Simulation summary

A nanosheet of GeBi2Se4 was studied in HSE12s, where its computed band gap equals 0.35 eV.
NbC (space group P-6m2) (-1.6% uniaxial strain along [0001]) was studied in DFT-HSE06, where its computed band gap equals 0.00 eV. In experiments on unstrained NbC (Fm-3m), the band gap is 0 eV (a metal, no gap).
CsUZrTe5 (space group Pmma) (+1.5% shear strain between [001] and [010]) was studied in DFT-PBEsol, where its computed band gap equals 0.00 eV.
Within MS-PBEl, D022 TaPd3 (+1% (110) biaxial strain, out-of-plane dimension fixed) is found to have a computed band gap of 0.00 eV.
Na2SrSe2 (space group P-3m1) was studied in LDA (VWN), where its computed band gap equals 2.20 eV.
chalcopyrite silver aluminum disulfide (space group No. 122) (sheared by +4.5% between the [110] and [001] axes) was studied in evGW0@r2SCAN, where its computed band gap equals 3.39 eV. Experimentally, unstrained AgAlS2 (I-42d) has a band gap of 3.13 eV (single crystal, room-temperature gap).
Y6In3O2 (space group I4/mmm) (+2.4% biaxial strain in the (001) plane) was studied in HISS, where its computed band gap equals 0.00 eV.
MgLa2SiO6 (space group No. 148) was studied in GW (G₀W₀@HSE06), where its computed band gap equals 6.08 eV.
KNaCdSnS4 (space group No. 5) was studied in PBE0 (remark: doubtful: the cells may differ in a second way, such as a distortion that only some of them made, so their differences needn't come from the stated change), where its computed band gap equals 2.90 eV.
Within DFT-r2SCAN, Sc2FeAl4Ge2 (space group No. 139) is found to have a computed band gap of 0.00 eV.
Within DFT-HSE06, ordered GeS0.625Se0.125Te0.25 (space group No. 10) is found to have a computed band gap of 0.00 eV.
Zr4Pd5In (space group No. 123) (under uniaxial strain of +1% in the [110] direction) was studied in r2SCAN+D3(BJ), where its computed band gap equals 0.00 eV.
bismuth triselenide (space group No. 159) (+1% isotropic strain within the (10-10) plane) was studied in revM06, where its computed band gap equals 2.61 eV. Experiment gives unstrained Bi2Se3 (R-3m) a band gap of 0.3 eV (298 K).
W3VS6Se2 (space group P3m1) was studied in r2SCAN+D3(BJ)-ATM, where its computed band gap equals 0.00 eV.
La2HfSn2 (space group No. 71) was studied in DFT-HSE06, where its computed band gap equals 0.00 eV.
Within HSE06+D3(BJ), TaPt2S2Se4 (space group P3m1) (+2% uniaxial strain along [11-20], other dimensions held) is found to have a computed band gap of 0.00 eV.
TiNi2Pt (space group No. 123) (-3% isotropic strain within the (001) plane) was studied in DFT-PBEsol, where its computed band gap equals 0.00 eV.
orthorhombic iridium monosilicide (under uniaxial strain of +4.5% in the [010] direction) was studied in N12-SX, where its computed band gap equals 0.00 eV.
Within DFT-r2SCAN, ordered Mg0.125Cd0.125Hg0.5Zn0.25Te (space group No. 8) (remark: doubtful) is found to have a computed band gap of 0.35 eV.
Ba3W2O9 (space group R-3m) was studied in evGW@r2SCAN, where its computed band gap equals 4.96 eV.
Co3Mn2Al2Ni (space group No. 115) was studied in PBEsol+SOC, where its computed band gap equals 0.00 eV.
Within HSE06+D3(BJ), As4Se2S3 (space group No. 15) (under uniaxial strain of -1.2% in the [100] direction) is found to have a computed band gap of 1.35 eV.
cubic CsPbCl3 (space group Pm-3m) was studied in GLLB-SC, where its computed band gap equals 3.55 eV.
BeTe (space group P42/mnm) was studied in DFT-HSE06, where its computed band gap equals 2.69 eV. Measurements on BeTe (F-43m) find a band gap of 2.8 eV.